{"compound": "CB4Cl6O", "space_group": "R3m, #160", "system": "at 1.5 GPa", "method": "vdW-DF2", "volume per atom [A^3/atom]": 19.9, "observed": "CB4Cl6O (R3m) at ambient pressure: volume 22.69 Å³/atom (292 K, diffraction)"}
{"compound": "AuAgCl6", "space_group": "R-3, #148", "system": "-1.5% biaxial strain in the (0001) plane", "method": "PBEsol+D3(BJ)-ATM", "volume per atom [A^3/atom]": 21.8}
{"compound": "Cu2ThSb2", "space_group": "P-3m1, #164", "method": "LDA", "softest optical mode frequency at q = 0 (negative if unstable) [cm-1]": 43.16}
{"compound": "ordered LiAlSe1.5Te0.5", "space_group": "C2, #5", "method": "r2SCAN", "remark": "without LO-TO splitting", "highest phonon wavenumber at q = 0 (without LO–TO splitting) [cm-1]": 376}
{"compound": "MgPd2Cu", "space_group": "P4/mmm, #123", "method": "PET-OMAD-S (machine-learned potential)", "remark": "doubtful: it relaxed to a cell whose proportions differ from the given one's by over 8%", "B0 [GPa]": 132}
{"compound": "VMoN", "space_group": "P4/nmm", "method": "PBEsol+DMFT", "largest long-lived d-shell local moment in the paramagnetic state [Bohr magnetons]": 0.184, "maximum instantaneous local moment of a d shell [Bohr magnetons]": 1.758, "quasiparticle mass renormalisation": 1.259}
{"compound": "LiBaOH", "space_group": "P4/nmm, #129", "method": "MACE-MPA-0 (machine-learned potential)", "softest optical mode frequency at q = 0 (negative if unstable) [cm-1]": 74.21}
{"compound": "La2Ge2S", "space_group": "R-3m, #166", "method": "r2SCAN", "crystallographic density Dx [g/cm³]": 6.086, "mean nearest-neighbour (NN) spacing [Å]": 2.830, "length of lattice vector a [Å]": 4.307, "cell length c [Å]": 23.19, "average distance from the S site to its 6 nearest neighbors [Å]": 3.047}
{"compound": "K2MgTiTe4", "space_group": "I-42m", "method": "B3PW91", "calculated VBM–CBM gap [eV]": 2.43}
{"compound": "LaAlSn", "space_group": "P-6m2, #187", "method": "AM05+SOC", "remark": "doubtful", "mean Fermi velocity ⟨vF⟩ [10⁵ m/s]": 3.898}
{"compound": "HfSn3S8", "space_group": "R-3m", "method": "PBEsol", "volume per atom [A^3/atom]": 23.0}
{"compound": "Ti6AgAu", "space_group": "Pm-3, #200", "method": "r²SCAN-L", "formation energy from the elements [eV/atom]": -0.12}
{"compound": "Pd5In", "space_group": "P-62m, #189", "system": "on the lattice of Ag5In", "method": "optB88-vdW", "DOS within ~0.2 eV of EF [states/eV per atom]": 1.026}
{"compound": "half-Heusler MgAgSb", "method": "HSE06", "DOS within ~0.4 eV of EF [states/eV per atom]": 0.116}
{"compound": "Ru5Pt", "space_group": "P-6m2, #187", "method": "MACE-MPA-0 (machine-learned potential)", "c44 [GPa]": 139.6, "Poisson's ratio from the Hill-averaged bulk and shear moduli": 0.271, "aggregate compressional wave velocity VP [km/s]": 6.365, "polycrystalline transverse sound velocity [km/s]": 3.568, "θD from the mean sound velocity [K]": 488.9}
{"compound": "ordered Na0.5Li0.5AuF4", "space_group": "C2/m, #12", "method": "r2SCAN", "remark": "doubtful", "direction-averaged hole mass mh (harmonic mean) [m_e]": 3.505}